Task: estimate the HISS result for ordered Mg₀.₅Hg₀.₅S in #31 (remark: without LO-TO splitting).
Answer: highest zone-center phonon 379 cm-1

Task: estimate the r2SCAN meta-GGA result for ordered Hf₀.₇₅Ti₀.₂₅O₂ in #215 (remark: without LO-TO splitting).
Answer: highest zone-center phonon 749 cm-1

Q: What does DFT-LDA give for RbNaCdF6 in P312 (remark: doubtful: it relaxed to a cell whose proportions differ from the given one's by over 8%; without LO-TO splitting)?
A: The highest zone-center phonon is 472 cm-1.

Q: What does rVV10 give for LuHBr₂ in #194 (remark: without LO-TO splitting)?
A: The highest zone-center phonon is 1123 cm-1.

Q: What does r2SCAN meta-GGA give for CoPd3Ni4 in P4/mmm (remark: without LO-TO splitting)?
A: The highest zone-center phonon is 259 cm-1.

Q: What does PET-OMAD-S (machine-learned potential) give for AgCu₆In in #187 (remark: without LO-TO splitting)?
A: The highest zone-center phonon is 224 cm-1.

Q: What does DFT (PBEsol) give for NaLiSnF₆ in #149 (remark: without LO-TO splitting)?
A: The highest zone-center phonon is 548 cm-1.

Task: estimate the SevenNet-l3i5 (machine-learned potential) result for Co₄Rh in #87 ((001) in-plane biaxial strain of +2%) (remark: without LO-TO splitting).
Answer: highest zone-center phonon 254 cm-1

Task: estimate the HSE06 hybrid DFT result for CsKPdGe₂ in #187 ((101̄0) in-plane biaxial strain of +1%) (remark: without LO-TO splitting).
Answer: highest zone-center phonon 384 cm-1

Q: What does r2SCAN meta-GGA give for Pt₃Sn₂Pb in #155 (remark: without LO-TO splitting)?
A: The highest zone-center phonon is 181 cm-1.

Q: What does r2SCAN meta-GGA give for MgPb3SnS5 in R3m (-2.4% uniaxial strain along [0001]) (remark: without LO-TO splitting)?
A: The highest zone-center phonon is 281 cm-1.

Task: estimate the PET-OMAD-S (machine-learned potential) result for In3AlAs4 in I-42m (remark: without LO-TO splitting).
Answer: highest zone-center phonon 330 cm-1

Q: What does HSE06 hybrid DFT give for HfMoSi2C4 in P3m1 (remark: without LO-TO splitting)?
A: The highest zone-center phonon is 909 cm-1.

Q: What does DFT (PBEsol) give for magnesium germanium diarsenide in #122 (under 1.5 GPa pressure) (remark: without LO-TO splitting)?
A: The highest zone-center phonon is 298 cm-1.

Task: estimate the DFT (PBEsol) result for CsKWO₂F₄ in #8 (remark: without LO-TO splitting).
Answer: highest zone-center phonon 858 cm-1

Task: estimate the DFT (PBEsol) result for ZnNbF6 in P312 (remark: without LO-TO splitting).
Answer: highest zone-center phonon 596 cm-1

Q: What does DFT (PBEsol) give for Bi₂ScAlO₆ in #146 ((0001) in-plane biaxial strain of -0.75%) (remark: without LO-TO splitting)?
A: The highest zone-center phonon is 704 cm-1.

Q: What does PET-OMat-S (machine-learned potential) give for PdRuGe in #194 (remark: without LO-TO splitting)?
A: The highest zone-center phonon is 243 cm-1.

Q: What does DFT-LDA give for ordered InP₀.₅As₀.₂₅Sb₀.₂₅ in #156 (remark: without LO-TO splitting)?
A: The highest zone-center phonon is 320 cm-1.

Q: What does MACE-MPA-0 (machine-learned potential) give for MgRh2NiC in P4/mmm (-2.4% biaxial strain in the (110) plane, other dimensions held) (remark: without LO-TO splitting)?
A: The highest zone-center phonon is 514 cm-1.

Task: estimate the PET-OMAD-S (machine-learned potential) result for Ti₃Ta₃C₄N₂ in #99 (remark: without LO-TO splitting).
Answer: highest zone-center phonon 711 cm-1

Q: What does r²SCAN+D3(BJ) give for ZnN₂F₂ in #12 (under 0.5 GPa pressure) (remark: without LO-TO splitting)?
A: The highest zone-center phonon is 2423 cm-1.

Q: What does r2SCAN meta-GGA give for NiPd₅ in #65 (remark: doubtful: the run may have ended in a false, metastable or unconverged electronic or spin state; without LO-TO splitting)?
A: The highest zone-center phonon is 225 cm-1.

Task: estimate the PET-OMAD-S (machine-learned potential) result for Sn3As2SeS5 in P1 (remark: without LO-TO splitting).
Answer: highest zone-center phonon 340 cm-1

Q: What does DFT (PBEsol) give for Sr2PbS4 in P21/m (on the lattice of Sr2GeS4) (remark: without LO-TO splitting)?
A: The highest zone-center phonon is 360 cm-1.

Task: estimate the r2SCAN meta-GGA result for HfZrSi in #46 (remark: without LO-TO splitting).
Answer: highest zone-center phonon 344 cm-1

Q: What does HSE06 hybrid DFT give for 1T-PdSe2 in P-3m1 (+1% uniaxial strain along [0001]) (remark: without LO-TO splitting)?
A: The highest zone-center phonon is 249 cm-1.
Measurements on unstrained PdSe2 (orthorhombic puckered pentagonal layered, Pbca) find a highest zone-centre phonon of 271.5 cm⁻¹ (300 K, Raman).

Q: What does GFN1-xTB (tight binding) give for ZrSi₃C₄ in #115 (remark: without LO-TO splitting)?
A: The highest zone-center phonon is 715 cm-1.

Q: What does HSE06 hybrid DFT give for orthorhombic NiGe in Pnma (remark: without LO-TO splitting)?
A: The highest zone-center phonon is 277 cm-1.

Q: What does r2SCAN meta-GGA give for ordered Mg₀.₂₅Cd₀.₇₅Te in #156 (uniaxially strained by +2% along [11̄00]) (remark: without LO-TO splitting)?
A: The highest zone-center phonon is 256 cm-1.

Task: estimate the PET-MAD-S 1.6 (machine-learned potential) result for WCo in #51 ((001) in-plane biaxial strain of +1.5%) (remark: without LO-TO splitting).
Answer: highest zone-center phonon 273 cm-1

Task: estimate the r2SCAN meta-GGA result for ordered Ti₂BiSb₂.₅As₀.₅ in #38 (remark: without LO-TO splitting).
Answer: highest zone-center phonon 272 cm-1